Computed values

A neutral Al vacancy (site 2 of 4) in GaAl7N8 (Fmm2) (48-atom cell, from the pure elements) was studied in DFT-LDA (remark: doubtful: it includes the strain energy of another functional's geometry), where its defect formation energy equals 8.30 eV. Within r2SCAN meta-GGA, a (0 1 0) slab of orthorhombic In3Ir2TiZr2 (Amm2, No. 38) (12.9 Å film) is found to have a nearest-neighbor distance averaged over all atoms of 2.714 angstrom, a slab thickness d between the centres of the outermost atoms of 11.56 angstrom and a minimum interatomic distance of 2.558 angstrom. A neutral Te vacancy (site 4 of 5) in Cd4HgTe5 (Cm) (30-atom cell) was studied in HSE06 hybrid DFT, where its computed width of the largest electronic gap close to E_F equals 1.638 eV and its computed E_LUMO − E_HOMO equals 1.638 eV. Experiment gives undoped Cd4HgTe5 (alloy, F-43m) a band gap of 1.05 eV (300 K, optical transmission). Within vdW-DF-cx, a sheet of monoclinic I6Pb5S2 (C2/m, No. 12) (1 layer) is found to have a hole conductivity effective mass (directional harmonic mean) of 1.740 m₀. A (1 0 1) slab of tetragonal ordered TiIn0.8Al0.2 (P4/mmm, No. 123) (5.8 Å film) was studied in r2SCAN meta-GGA, where its workfunction equals 3.60 eV. Within r2SCAN meta-GGA, a (0 1 0) slab of orthorhombic LiRb2S4V (Fddd, No. 70) (6.5 Å film) is found to have an EA of 3.26 eV. Within r2SCAN meta-GGA, a (10-11) slab of hexagonal N2SeZr2 (P63/mmc, No. 194) (12.2 Å film) is found to have a computed energy band gap of 1.42 eV. monoclinic Cs2Po2Zn (C2/c, No. 15) was studied in r2SCAN meta-GGA, where its computed width of the largest electronic gap close to E_F equals 1.929 eV and its computed E_LUMO − E_HOMO equals 1.929 eV. CdSn2Te3 (I4/mmm) was studied in HSE06 hybrid DFT, where its mean density of states in a window of roughly ±0.4 eV centred on E_F equals 0.142 states/eV per atom. Within optB88-vdW, germanium at a substitutional site in hcp Al (P63/mmc, No. 194) (2.08% Ge) is found to have a mean density of states in a window of roughly ±0.4 eV centred on E_F of 0.439 states/eV per atom. Within PET-OMat-S (machine-learned potential), a substitutional cobalt impurity at the platinum site (next to 4 Cu and 8 Pt) in tetragonal CuPt6W (P4/mmm, No. 123) (1 in 24) is found to have a substitution energy of 0.47 eV. A neutral gallium vacancy (site 2 of 3) in orthorhombic AlGa5N6 (C222, No. 21) (24-atom cell) was studied in vdW-DF (remark: doubtful: the moment doesn't fit the electron count, so bands are partly filled on this k-mesh), where its total magnetic moment per cell equals 0.883 Bohr magnetons and its largest atomic spin magnetic moment equals 0.296 Bohr magnetons. A (1 1 0) slab of tetragonal HfIr2Sc (P4/mmm, No. 123) (8.8 Å film) was studied in GGA-PBEsol, where its workfunction equals 4.29 eV. Within HSE06 hybrid DFT, the (0001) surface of MgNi6Ga8 (R-3) (9.6 Å film) is found to have a computed energy band gap of 0.00 eV. A substitutional zinc impurity at the copper site in rhombohedral Cu3KNa2P2 (R-3m, No. 166) (1 in 12) was studied in optPBE-vdW, where its substitution energy equals 0.55 eV. A neutral silicon vacancy (site 3 of 3) in monoclinic Co2Hf3Ni4Si6 (C2/m, No. 12) (45-atom cell) was studied in r²SCAN+rVV10, where its mean density of states in a window of roughly ±0.4 eV centred on E_F equals 0.440 states/eV per atom, its spin polarization P close to the Fermi level equals -2.18 %, its total magnetic moment per cell equals 8.826 Bohr magnetons and its largest atomic spin magnetic moment equals 1.122 Bohr magnetons. A (11-20) slab of trigonal Hg3S2Se (P3m1, No. 156) (4.2 Å film) was studied in GGA-PBEsol, where its EA equals 4.27 eV. Within r2SCAN meta-GGA, a neutral tungsten vacancy (site 1 of 2) in trigonal Co12NbTaW2 (P3m1, No. 156) (48-atom cell) (remark: doubtful: the cells may be in different spin or electronic states, so their differences needn't come from the stated change) is found to have a mean density of states in a window of roughly ±0.4 eV centred on E_F of 0.687 states/eV per atom and a total magnetic moment per cell of 23.3 Bohr magnetons. Within GGA-PBEsol, a substitutional manganese impurity at the silicon site in tetragonal Co2Si2Zr (I4/mmm, No. 139) (1 in 10) is found to have a mean density of states in a window of roughly ±0.4 eV centred on E_F of 0.644 states/eV per atom, a spin polarization P close to the Fermi level of 1.31 %, a total magnetic moment per cell of 1.52 Bohr magnetons and a largest atomic spin magnetic moment of 1.398 Bohr magnetons. A substitutional cobalt impurity at the rhodium site in orthorhombic NbRhSi (Pnma, No. 62) (1 in 8) was studied in SevenNet-0 (machine-learned potential), where its substitution energy equals 0.52 eV. Within r2SCAN meta-GGA, cubic Mg2ScZn (F-43m, No. 216) is found to have a mean density of states in a window of roughly ±0.4 eV centred on E_F of 0.399 states/eV per atom. triclinic Gd2Nb2O7P (P1, No. 1) (far pair) was studied in r2SCAN meta-GGA, where its total magnetic moment per cell equals 28 Bohr magnetons and its largest atomic spin magnetic moment equals 6.753 Bohr magnetons. trigonal AuBi2Ni (P-3m1, No. 164) was studied in r2SCAN meta-GGA, where its mean density of states in a window of roughly ±0.2 eV centred on E_F equals 0.448 states/eV per atom and its mean carrier speed at the Fermi energy equals 6.418 10⁵ m/s. A (0 1 0) slab of monoclinic AlGaNSb (Cc, No. 9) (3.7 Å film) was studied in LDA (VWN), where its computed direct gap E_g,dir equals 1.558 eV.